Computed values

Ni<sub>2</sub>Pd<sub>5</sub>Sb in I4/mmm, no. 139 by DFT-PBEsol => transverse speed of sound in a polycrystal 2.246 km/s, elastic Debye temperature 311.2 K
HgS<sub>5</sub>Zn<sub>4</sub> in I-4, no. 82 by DFT-HSE06 => calculated smallest direct gap 2.547 eV, hole mass (harmonic mean over directions) 0.376 m_e
F<sub>6</sub>MnZn in P312, no. 149 by DD-RSH-CAM => calculated band gap 7.20 eV
manganese dioxide (MnO<sub>2</sub>) in I4/m, no. 87 by MACE-MPA-0 (machine-learned potential) (remark: not the ground state) => volume 12.1 Å³ per atom; vs measured: volume = 11.43 Å³/atom (diffraction)
α-GeSe in Pnma, +0.75% uniaxial strain along [010] by r²SCAN+rVV10 (remark: doubtful) => hole mass (harmonic mean over directions) 1.256 m_e
Al<sub>5</sub>Mn<sub>3</sub> in Cmmm, no. 65, ε<sub>biax</sub> = -1.5% in the (001) plane by DFT-r2SCAN => density of states within about 0.4 eV of the Fermi level 0.368 states/eV per atom, largest spin moment on one atom 2.964 μB
AsLa<sub>2</sub>Mg<sub>2</sub>Sb<sub>2</sub> in I4/mmm, no. 139 by DFT-r2SCAN => volume 29.0 Å³ per atom
NbSTi in P4/nmm, no. 129 by r²SCAN+D3(BJ) => density 5.853 g/cm³, mean distance to the nearest neighbour 2.512 Å, lattice constant a 3.303 Å, lattice constant c 8.986 Å, mean distance from the S site to its 5 nearest neighbours 2.496 Å